{"formula": "CdI2-type SiS2", "case": "start: r²SCAN", "xc": "GW (G0W0 from r2SCAN)", "calculated bandgap [eV]": 2.68}
{"formula": "rhombohedral Ga3SiO6", "sg": "R-3, no. 148", "xc": "r2SCAN", "ΔHf [eV/atom]": -1.97}
{"formula": "CsCl-type InPd", "case": "gap: HSE06, wavelength: 193, period: 100, width: 30, height: 150", "xc": "r2SCAN, with independent particles", "193 nm refractive index (RI) of the film": 1.75, "k (film, λ = 193 nm)": 2.10}
{"formula": "monoclinic Nb2ScO6", "sg": "P2_1/c, no. 14", "xc": "r2SCAN", "shear modulus μ [GPa]": 95, "Young's modulus E [GPa]": 247}
{"formula": "cubic TiCs2I6", "xc": "HSE06", "calculated bandgap [eV]": 1.79, "expt.": "optical gap = 1.02 eV (powder, indirect optical onset)"}
{"formula": "trigonal Al2GaNi2", "sg": "P-3m1, no. 164", "xc": "PBEsol", "cell volume per atom [A^3/atom]": 13.5}
{"formula": "monoclinic SnAsN3", "sg": "P2_1, no. 4", "xc": "r2SCAN", "magnetic moment per atom [μ_B/atom]": 0.00}
{"formula": "monoclinic TiZrC", "sg": "C2/m, no. 12", "xc": "r2SCAN", "ρph(300 K) along the best-conducting direction (r2SCAN, SOC-corrected where applicable) [μΩ-cm]": 28.29}
{"formula": "Sc2Fe3Ga", "sg": "R-3m", "xc": "r2SCAN", "shear modulus μ [GPa]": 71, "Young's modulus E [GPa]": 174}
{"formula": "tetragonal InCd2AgS4", "sg": "I-42m, no. 121", "xc": "r2SCAN", "ΔHf [eV/atom]": -0.69}
{"formula": "tetragonal Sc4O", "sg": "I4_1/amd, no. 141", "xc": "r2SCAN+rVV10", "ΔHf [eV/atom]": -1.24}
{"formula": "monoclinic In2Zn3Te6", "sg": "C2, no. 5", "xc": "HSE06", "calculated smallest valence-to-conduction band separation at the same k-point [eV]": 1.57}